At the r2SCAN+U fit to orders level, Ac2CoMnO6 (C2/m) shows a spin-wave bandwidth (total-energy mapping method) of 185 meV, a paramagnetic Curie temperature θp by total-energy mapping of magnetic orders of 478 K and a Dsw (energy-mapping method) of 156 meV Å².
At the DFT-r2SCAN level, Cs1 F6 Ti1 V1 (F-43m, no. 216) shows a magnetic moment of 0.0 μB per atom.
At the r2SCAN+rVV10 level, Al1 C2 K1 O6 (P-3m1, no. 164) shows an E_form of -2.0 eV per atom.
According to DFT-PBE, Al4 La1 Rh1 Si2 (P4/mmm, no. 123) has a crystal density of 4.59 g/cm^3, an E_hull (compound itself excluded from the hull) of -47 meV atom⁻¹, a cohesive energy of the solid of 4.73 eV per atom and a Fermi-level density of states of 0.36 per eV per atom.
At the DFT-PBE level, Ni2 Si2 Sr1 (I4/mmm, no. 139) shows a calculated VBM–CBM gap of 0.0 eV.
According to DFT-PBE, Cl3 Cs1 Tl2 (P-3m1, no. 164) has a magnetic moment of 0.0 μB per atom.
According to DFT-PBE, Br1 O1 Tm1 (P4/nmm, no. 129) has an E_form of -2.9 eV per atom.
According to the learned potential PET-MAD, at its own relaxed structure and not DFT's, Al1 O8 Rb1 Si3 (P1, no. 1) has an equilibrium volume predicted by a machine-learned interatomic potential of 16.26 Å³ per atom, an E_f (MLIP energies, MLIP-relaxed geometries) of -3.009 eV per atom and a formation energy with respect to competing phases, with relaxations and energies from the same ML interatomic potential of 40 meV atom⁻¹.
At the r2SCAN+U level, K1 Ni1 O2 (P2_12_12_1, no. 19) shows a largest local moment of 1.80 μ_B, a saturation magnetisation μ_0M_s of 0.00 T and a ferromagnetic stabilization energy relative to the lowest competing magnetic order of -175.5 meV per magnetic atom.
At the DFT-PBE level, Be1 F2 (Imm2, no. 44) shows an average volume per atom of 20 Å³ per atom. When Be1 F2 (P6222) is measured, the volume is 12.43 Å³/atom (diffraction).
According to r2SCAN+U, epsilon-FeO(OH) has a bulk elastic modulus of 145 GPa. As measured, FeO(OH) (Pmn21) has a bulk modulus of 135 GPa (synchrotron X-ray diffraction).
At the DFT-r2SCAN level, Cu1 Ni1 O2 (R-3m, no. 166) shows a largest local moment of 1.08 μ_B, a saturation magnetisation μ_0M_s of 0.28 T, an abs(P(EF)) of 100 % and a ferromagnetic stabilization energy relative to the lowest competing magnetic order of 24 meV per magnetic atom.
At the r2SCAN+rVV10 level, Be1 Ni1 O3 (R3m, no. 160) shows a crystal density of 4.37 g/cm^3, an E_hull (compound itself excluded from the hull) of 74 meV atom⁻¹ and a cohesive energy of the solid of 5.17 eV per atom.
At the DFT-r2SCAN level, double perovskite Bi2FeCrO6 shows a magnetic moment of 0.2 μB per atom.
According to DFT-HSE06, CuBO2 (R-3m) has a calculated smallest direct gap of 3.28 eV.
According to r2SCAN+rVV10, Ag1 Cs1 O2 (Cmcm, no. 63) has a G of 12 GPa and an E-modulus of 32 GPa.
At the DFT-r2SCAN level, Cu3 O4 Tl2 (I4/mmm, no. 139) (remark: the magnetic order is undecided) shows a largest local moment of 0.54 μ_B, a saturation magnetisation μ_0M_s of 0.07 T, an abs(P(EF)) of 37 % and a ferromagnetic stabilization energy relative to the lowest competing magnetic order of -3 meV per magnetic atom.
At the DFT-PBE level, F5 K1 Pb2 (I4/mcm, no. 140) shows a crystal density of 5.87 g/cm^3, an E_hull (compound itself excluded from the hull) of 74 meV atom⁻¹ and a cohesive energy of the solid of 3.96 eV per atom.
At the vdW-DF3-opt2 level, γ-InSe shows a crystal density of 5.45 g/cm^3 and an E_hull (compound itself excluded from the hull) of -18 meV atom⁻¹. In experiments on it, the density is 5.59 g/cm³ (rhombohedral).
At the r2SCAN+rVV10 level, As2 Pt1 Si2 (C2, no. 5) shows an average volume per atom of 18 Å³ per atom.
According to DFT-r2SCAN, Co1 Ir2 S4 (Fd-3m, no. 227) has a magnetic moment of 0.0 μB per atom.
At the r2SCAN+U level, Ni1 O3 Y1 (C2/m, no. 12) shows a magnetic moment of 0.2 μB per atom.
At the DFT-r2SCAN level, PbGa2Te4 (I422) shows a magnetic moment of 0.0 μB per atom.
At the DFT-r2SCAN level, Ni1 Ti3 (I-42m, no. 121) shows a crystal density of 5.47 g/cm^3, an E_hull (compound itself excluded from the hull) of 41 meV atom⁻¹, a cohesive energy of the solid of 4.85 eV per atom and a Fermi-level density of states of 0.98 per eV per atom.
At the DFT-PBEsol level, Fe1 Na1 O6 Pd2 (C2/m, no. 12) (compare: mixture) shows a volume calculated with the PBEsol functional of 12.62 Å³ per atom, a PBEsol formation energy of -0.881 eV per atom and a maximum local magnetic moment (PBEsol) of 1.14 μ_B.
According to DFT-r2SCAN, F6 Hg2 Rb1 (P4/m, no. 83) has a magnetic moment of 0.0 μB per atom.
At the DFT-r2SCAN level, Ca2MnPCl3 (P3m1) shows a largest local moment of 3.87 μ_B, a saturation magnetisation μ_0M_s of 0.00 T and a ferromagnetic stabilization energy relative to the lowest competing magnetic order of -388 meV per magnetic atom.
According to DFT-r2SCAN, CsTiCl3 (Imm2) has an E_form of -2.1 eV per atom. When CsTiCl3 (P63/mmc) is measured, the formation enthalpy is -245.7 kcal/mol.
According to r2SCAN+rVV10, Cu1 K1 S4 Y2 (Cmcm, no. 63) has a crystal density of 3.79 g/cm^3, an E_hull (compound itself excluded from the hull) of -23 meV atom⁻¹ and a cohesive energy of the solid of 5.20 eV per atom.
At the DFT-r2SCAN level, C2 Ce1 W1 (Pnma, no. 62) shows an average volume per atom of 13 Å³ per atom.
According to an optimally tuned hybrid (PBE-based), C1 Ca1 O3 (P2_12_12_1, no. 19) has an excess of the minimum direct energy gap over Eg as predicted by the optimally tuned hybrid of 0.00 eV, an optimally tuned short-range exact-exchange fraction of 44.4 % and a spread of the Wannier function used for tuning of 3.11 Å².
At the r2SCAN+rVV10 level, ThPdSn (F-43m) shows an E_form of -0.9 eV per atom.